Simulation summary

Within DFT-r2SCAN, cubic Al2IrLi (Fm-3m) is found to have a bulk modulus of 148 GPa. tetragonal CoLa6Mg2Ni (I4/m) was studied in DFT-r2SCAN, where its bulk modulus equals 36 GPa. SrMo(PO4)2 (P-1) was studied in r2SCAN+U, where its bulk modulus equals 43 GPa. Within DFT-r2SCAN, SrMg2Ag4 (I4/mmm) is found to have a bulk modulus of 57 GPa. Within DFT-r2SCAN, tetragonal MoPd8 (I4/mmm) is found to have a bulk modulus of 201 GPa. orthorhombic Ca2NZn (Cmcm) was studied in DFT-r2SCAN, where its bulk modulus equals 47 GPa. Within r2SCAN+rVV10, 1T-rhodium ditelluride (P-3m1) is found to have a bulk modulus of 60 GPa. Within DFT-r2SCAN, ThCr2Si2-type TlCo2Se2 (I4/mmm) is found to have a bulk modulus of 45 GPa. Within DFT-r2SCAN, trigonal LaMg5P4 (P-3m1) is found to have a bulk modulus of 69 GPa. Within DFT-r2SCAN, monoclinic Ge2Pd5 (C2/c) is found to have a bulk modulus of 144 GPa. Within DFT-r2SCAN, tetragonal BaCaSr2Zn (P4/mmm) is found to have a bulk modulus of 16 GPa. Within DFT-r2SCAN, pyrochlore scandium pyrosilicate is found to have a bulk modulus of 267 GPa. Within r2SCAN+U, Cu3Co3Te2O16 (P1) is found to have a bulk modulus of 128 GPa. monoclinic Al3Cu2La2 (C2/m) was studied in DFT-r2SCAN, where its bulk modulus equals 77 GPa. Within r2SCAN+rVV10, hexagonal Bi3BrLa5 (P63/mcm) is found to have a bulk modulus of 58 GPa. monoclinic NbO6TiY (P21/c) was studied in DFT-r2SCAN, where its bulk modulus equals 165 GPa. Ca3ZnGa2 (Cmmm) was studied in DFT-r2SCAN, where its bulk modulus equals 40 GPa. cubic Al16Pd7Zr6 (Fm-3m) was studied in DFT-r2SCAN, where its bulk modulus equals 141 GPa. Within DFT-r2SCAN, rhombohedral Co9Nb2Ta (R-3m) is found to have a bulk modulus of 243 GPa. tetragonal Co4Fe3Si (I4/mmm) was studied in DFT-r2SCAN, where its bulk modulus equals 209 GPa. In experiments on Ni2B (I4/mcm), the bulk modulus is 236.8 GPa (powder, high-pressure X-ray diffraction). Within DFT-r2SCAN, orthorhombic dinickel boride (Fddd) is found to have a bulk modulus of 278 GPa. Within DFT-r2SCAN, monoclinic Ca2Ge2NNi2 (C2/m) is found to have a bulk modulus of 82 GPa. Within DFT-r2SCAN, tetragonal BiMgPd6 (P4/mmm) is found to have a bulk modulus of 145 GPa. Within r2SCAN+U, monoclinic AgAsO5V (C2/c) is found to have a bulk modulus of 118 GPa. Within DFT-r2SCAN, rhombohedral F6SnSr (R-3) is found to have a bulk modulus of 3 GPa. tetragonal dimanganese boride (I4/mcm) was studied in DFT-r2SCAN, where its bulk modulus equals 218 GPa. Within DFT-r2SCAN, tetragonal Hf2RhZr (P4/mmm) is found to have a bulk modulus of 129 GPa. monoclinic Ga3Mg3Ni (C2/m) was studied in DFT-r2SCAN, where its bulk modulus equals 67 GPa. triclinic C11H14Ag2I3NS2 (P-1) was studied in r2SCAN+rVV10, where its bulk modulus equals 13 GPa. In the lab, KBe2(BO3)F2 (R32) shows a bulk modulus of 32 GPa (synchrotron powder XRD to 9.7 GPa). Within DFT-r2SCAN, KBe2(BO3)F2 (R32) is found to have a bulk modulus of 54 GPa. Within DFT-r2SCAN, tetragonal PSi2Sr5 (I4/mcm) is found to have a bulk modulus of 37 GPa. triclinic Bi2O8Pd3Rh (P-1) was studied in DFT-r2SCAN, where its bulk modulus equals 114 GPa.